Calculated properties

rock-salt titanium carbide (Fm-3m), uniaxial strain ε = -1% along [001]; MACE-MPA-0 (machine-learned potential) (remark: without LO-TO splitting); highest-frequency Γ mode without LO–TO splitting: 487 cm-1
beta-Ga2O3 (C2/m); PBEsol (remark: without LO-TO splitting); highest-frequency Γ mode without LO–TO splitting: 733 cm-1; vs experiment: highest zone-centre phonon 766.7 cm⁻¹ (monoclinic beta, single crystal, 300 K, Raman scattering)
ScAl5N6 (C2/m), +2% uniaxial strain along [010], other dimensions held; PBEsol (remark: without LO-TO splitting); highest-frequency Γ mode without LO–TO splitting: 734 cm-1
LiGa2 (P6/mmm); PBEsol (remark: without LO-TO splitting); highest-frequency Γ mode without LO–TO splitting: 262 cm-1
WMo2N3 (P-6m2); PET-OMat-S (machine-learned potential) (remark: without LO-TO splitting); highest-frequency Γ mode without LO–TO splitting: 575 cm-1
rhombohedral antimony selenide; PBE+D3(BJ) (remark: without LO-TO splitting); highest-frequency Γ mode without LO–TO splitting: 206 cm-1; vs experiment: Sb2Se3 (Pnma): highest zone-centre phonon 213 cm⁻¹ (at 300 K, by Raman spectroscopy, on a single crystal)
SiZr5N6 (C2/m); PET-MAD-S 1.6 (machine-learned potential) (remark: without LO-TO splitting); highest-frequency Γ mode without LO–TO splitting: 595 cm-1
TiWCoAl5 (P4/mmm); LDA (remark: without LO-TO splitting); highest-frequency Γ mode without LO–TO splitting: 398 cm-1
ordered Mg0.5Cd0.5S (P3m1); PBE (remark: without LO-TO splitting); highest-frequency Γ mode without LO–TO splitting: 314 cm-1
TiSiO4 (titanium orthosilicate) (Cmmm), biaxially strained by +1.6% in the (010) plane; PET-OMat-S (machine-learned potential) (remark: without LO-TO splitting); highest-frequency Γ mode without LO–TO splitting: 807 cm-1
Y6ScGaN8 (C2/m); PET-OMAD-S (machine-learned potential) (remark: without LO-TO splitting); highest-frequency Γ mode without LO–TO splitting: 588 cm-1
ordered Si0.5Ge0.5 (Ama2), +3% [001]/[010] shear strain; MACE-MPA-0 (machine-learned potential) (remark: without LO-TO splitting); highest-frequency Γ mode without LO–TO splitting: 400 cm-1; vs experiment: Si0.5Ge0.5 (diamond-type random alloy, Fd-3m): highest zone-centre phonon 490 cm⁻¹ (film, 300 K, Raman scattering)
ordered Sn0.75Ge0.25 (P-4m2); r2SCAN (remark: without LO-TO splitting); highest-frequency Γ mode without LO–TO splitting: 214 cm-1
Hg4BeSeTe4 (R3m); PET-OMAD-S (machine-learned potential) (remark: without LO-TO splitting); highest-frequency Γ mode without LO–TO splitting: 461 cm-1
ZrNbN2 (P4/mmm), +3.6% biaxial strain in (001), no Poisson relaxation; PBE (remark: without LO-TO splitting); highest-frequency Γ mode without LO–TO splitting: 470 cm-1
α-lithium aluminate (R-3m), biaxially strained by +0.5% in the (0001) plane; rigid-ion Morse (force field) (remark: without LO-TO splitting); highest-frequency Γ mode without LO–TO splitting: 843 cm-1